DFT results

At the mBJ level, gallium orthoniobate (GaNbO$_{4}$) in Cmmm shows a m$_{e}$* of 0.90 mₑ.
According to r²SCAN, Ge2Si in Imm2 (remark: doubtful) has a m$_{e}$* of 0.26 mₑ.
At the GGA-PBE level, InBN$_{2}$ in P-4m2 (remark: without LO-TO splitting) shows a maximum zone-center phonon frequency (no LO-TO splitting) of 865 cm-1.
According to GGA-PBEsol, AgIn5S8 in F-43m has an E$_{f}$ of -0.56 eV/atom.
According to GGA-PBEsol, TiTa$_{4}$VC$_{4}$ in C2/m (under biaxial strain of +1% in the (001) plane) has a density of states within about 0.2 eV of the Fermi energy of 0.265 states/eV per atom, an E$_{strain}$ of 4.055 meV per atom and an average in-plane stress (σ$_{xx}$ + σ$_{yy}$)/2 (tensile > 0) of 5.462 GPa.
At the PET-OMAD-S (machine-learned potential) level, TaVN2 in Pmm2 (-1% uniaxial strain along [100]) shows a lowest ω$_{opt}$(Γ) (< 0 if imaginary) of 231.5 cm-1.
According to LDA, MgNiO$_{2}$ in R-3m (remark: doubtful: it includes the strain energy of another functional's geometry) has an E$_{f}$ of -1.93 eV/atom.
According to r²SCAN, Ag$_{2}$PdSn in Pm (under biaxial strain of -1% in the (100) plane) has a lattice parameter along the a axis of 5.250 angstrom, a b lattice parameter of 4.678 angstrom, a lattice constant c of 5.759 angstrom, a D$_{calc}$ of 10.35 g/cm³, an average nearest-neighbor distance ⟨d$_{NN}$⟩ of 2.802 angstrom and a shortest Sn–X distance (X in the first shell) of 2.769 angstrom.
According to PBE0, Cu$_{2}$InGaO$_{4}$ in P-3m1 has a calculated smallest direct gap of 3.260 eV.
In the lab, Au (Fm-3m) shows a volume of 16.88 Å³/atom (293 K, diffraction). At the GGA-PBEsol level, Au in Im-3m (remark: doubtful) shows a mean atomic volume of 17.4 Å^3/atom.
According to GGA-PBE, IrNi$_{2}$Si$_{6}$ in I4/mmm has an E$_{f}$ of -0.42 eV/atom.
Experimentally, unstrained ThGe2 (phase not stated) has a density of 8.64 g/cm³ (theoretical). Experimentally, unstrained ThGe2 (α (α-ThSi2 type), I41/amd) has a = 4.106, c = 14.193 Å (x-ray diffraction). At the r²SCAN level, thorium digermanide (ThGe$_{2}$) in I4$_{1}$/amd (under biaxial strain of -0.75% in the (001) plane) shows a lattice parameter along the a axis of 4.008 angstrom, a lattice constant c of 17.03 angstrom, a D$_{calc}$ of 9.160 g/cm³, an average nearest-neighbor distance ⟨d$_{NN}$⟩ of 2.723 angstrom, a shortest Ge–X distance (X in the first shell) of 2.510 angstrom and a longest center-to-vertex distance in the Ge coordination polyhedron of 2.746 angstrom.
According to GGA-PBEsol, Ag$_{3}$CuNi$_{2}$Sn$_{2}$ in P-4m2 (biaxially strained by +1.6% in the (001) plane, cell otherwise fixed) has an average nearest-neighbor distance ⟨d$_{NN}$⟩ of 2.731 angstrom, a shortest Sn–X distance (X in the first shell) of 2.703 angstrom and a longest center-to-vertex distance in the Sn coordination polyhedron of 3.357 angstrom.
At the r²SCAN level, ordered Na$_{0.25}$Rb$_{0.75}$H in Pmmm shows a D$_{calc}$ of 2.468 g/cm³, an average nearest-neighbor distance ⟨d$_{NN}$⟩ of 2.771 angstrom, a lattice parameter along the a axis of 3.984 angstrom, a b lattice parameter of 5.820 angstrom, a lattice constant c of 8.226 angstrom and an avg. NN distance at the Rb site (6 neighbors) of 2.930 angstrom.
According to MACE-MPA-0 (machine-learned potential), Pb$_{3}$C$_{2}$Ge in P3m1 (at a pressure of 2 GPa) has a mean atomic volume of 22.0 Å^3/atom.
According to GFN1-xTB (tight binding), corundum-type Ti2O3 in R-3c (+0.5% uniaxial strain along [11-20]) has a density of states within about 0.2 eV of the Fermi energy of 1.802 states/eV per atom, an E$_{strain}$ of 0.155 meV per atom and a σ (uniaxial, tension positive) of 0.869 GPa.
At the GGA-PBE level, Hf$_{2}$ZrTiN$_{4}$ in Cm (under biaxial strain of +1.6% in the (001) plane) shows a density of states within about 0.2 eV of the Fermi energy of 0.396 states/eV per atom, an E$_{strain}$ of 8.689 meV per atom and an average in-plane stress (σ$_{xx}$ + σ$_{yy}$)/2 (tensile > 0) of 7.938 GPa.
At the PBE+D3(BJ) level, InVTe$_{4}$ in P2/m (under biaxial strain of +1.5% in the (001) plane) shows a mean atomic volume of 27.6 Å^3/atom.
According to r²SCAN, ZrTiN in Pmn2$_{1}$ has a density of states within about 0.2 eV of the Fermi energy of 0.457 states/eV per atom.
According to GGA-PBE, VMo4Si3 in I4/mcm has a max. atomic spin moment m$_{s}$ of 0.000 μB.
According to GGA-PBE, TbCo4Al8 in I4/mmm has a lattice parameter along the a axis of 8.540 angstrom and a lattice constant c of 5.104 angstrom.
According to GGA-PBEsol, ZnVAsO6 in Cm has a mean atomic volume of 12.2 Å^3/atom.
At the MACE-MPA-0 (machine-learned potential) level, Hf2CN in R-3m (+1% biaxial strain in the (0001) plane) shows a mean atomic volume of 12.3 Å^3/atom.
According to LDA, Ti$_{3}$Co$_{3}$Ge$_{2}$Si in P-6 has a density of states within about 0.2 eV of the Fermi energy of 0.771 states/eV per atom.